First-principles data

compound & space group & system & measured & theory & remark & result \\
\hline
W3MoO12 & I4mm & at 6 GPa & - & DFT (r2SCAN) & doubtful & orientationally averaged effective hole mass (harmonic average) 1.592 m_e \\
SbSeI & Pnma & +2.4% biaxial strain in the (100) plane & SbSeI (Pnma): a = 8.708, b = 4.131, c = 10.422 Å (on the paper's own axes); unstrained SbSeI (Pnma): density = 5.88 g/cm³ (298 K, X-ray) & PBE+D3(BJ) & - & cell length a 8.466 Å; cell parameter along the b axis 4.206 Å; c lattice constant 10.65 Å; crystallographic density D_x 5.738 g cm⁻³; mean distance to the closest neighbouring atom 2.821 Å; minimum first-shell distance around Sb 2.649 Å \\
rhombohedral FOV & R-3m, rhombohedral & - & - & DFT (r2SCAN) & - & max. atomic spin moment m_s 1.938 μB \\
tetragonal Al8Fe4Lu & I4/mmm, tetragonal & under an applied pressure of 4 GPa & - & DFT-PBE & - & net spin moment 0.37 μB per atom \\